* K2PdF6 (potassium hexafluoropalladate(IV)) (No. 225): DFT-r2SCAN enthalpy of formation -2.34 eV/atom [expt.: K2PdF6 (phase not stated): formation enthalpy -2040 kJ/mol, or -2.349 eV/atom (298 K)]
* MnCuAgF6 (No. 102): DFT-r2SCAN largest single-site spin moment (m_max) 4.190 Bohr magnetons
* Bi2O2Se (bismuth oxyselenide) (No. 139): PBE+D3(BJ) atomic volume 18.8 A^3/atom [expt.: volume 18.49 Å³/atom (diffraction)]
* SnAl2Zr (No. 25): PET-OMat-S (machine-learned potential) enthalpy of formation -0.18 eV/atom
* ordered Ca0.5Ba0.5TiO3 (No. 123): DFT-r2SCAN electron effective mass 0.63 m_e
* Co2Si (dicobalt silicide) (No. 139): DFT-PBEsol atomic volume 10.4 A^3/atom [expt.: Co2Si (Pnma): volume 10.89 Å³/atom (diffraction)]
* TaNbC2 (P-6m2), -2.4% biaxial strain in the (11-20) plane: PET-OMat-S (machine-learned potential) atomic volume 11.4 A^3/atom
* HfWO5 (Pmc21): DFT-r2SCAN (remark: doubtful: it includes the strain energy of another functional's geometry) enthalpy of formation -2.65 eV/atom
* MoSeTe (No. 187), (0001)-plane biaxial strain: -2%: DFT (LDA) atomic volume 20.8 A^3/atom
* ordered In0.8Al0.2P0.6As0.4 (No. 160): MACE-MPA-0 (machine-learned potential) atomic volume 26.5 A^3/atom
* ordered Ta0.5Nb0.5As0.5P0.5 (No. 44): DFT-PBE maximum distance from Ta to its first-shell neighbors 2.630 Å
* PdPtSi (P-62m): DFT-PBEsol theoretical density 12.86 g cm⁻³, mean nearest-neighbor separation 2.439 Å, cell length a 6.415 Å, lattice parameter c 3.584 Å, average Pt-site bond length (4 nearest neighbors) 2.429 Å
* SrSc2SnO6 (R32): DFT-PBEsol cell length a 5.622 Å, lattice parameter c 14.02 Å, theoretical density 5.092 g cm⁻³, mean nearest-neighbor separation 2.035 Å
* PdFe7 (No. 65), +2% strain applied along the [100] axis: DFT-PBE atomic volume 12.3 A^3/atom
* SnZnO2 (No. 74): r²SCAN+D3(BJ) calculated direct band gap 2.180 eV
* zinc-blende GeC (F-43m), +2% biaxial strain in the (001) plane: GW (G0W0 from PBE) calculated direct band gap 3.747 eV
* AlSb (aluminium antimonide), -4.5% biaxial strain parallel to (001), zero out-of-plane strain: DFT (LDA) (remark: doubtful: the k-points may have missed a band edge, or a crossing of bands) electron effective mass 0.34 m_e [expt.: unstrained AlSb (F-43m): electron mass 0.3 m_e (optical)]
* MoCrN2 (No. 8), (100)-plane biaxial strain: +1.2%: DFT (LDA) (remark: doubtful: the cells may differ in a second way, such as a distortion that only some of them made, so their differences needn't come from the stated change) N(E) within ~0.4 eV of EF 0.545 states/eV per atom
* NaO (disodium peroxide) (No. 71): DFT-PBE hole eff. mass (directional harmonic avg.) 2.901 m_e
* ordered GaP0.5Sb0.5 (No. 123): DFT-r2SCAN atomic volume 20.5 A^3/atom
* Pt3Ru7 (No. 38), -1.2% strain applied along the [001] axis: PET-MAD-S 1.6 (machine-learned potential) atomic volume 13.9 A^3/atom
* 2H-carborundum (No. 186), -1% strain applied along the [0001] axis: Vashishta (force field) elastic strain energy 0.936 meV atom⁻¹, tension-positive uniaxial stress -2.912 GPa
* CrN (chromium(III) nitride) (No. 139): DFT-PBE (remark: doubtful) N(E) within ~0.4 eV of EF 0.536 states/eV per atom
* In2O (diindium monoxide) (No. 224): r²SCAN+D4 N(E) within ~0.2 eV of EF 0.439 states/eV per atom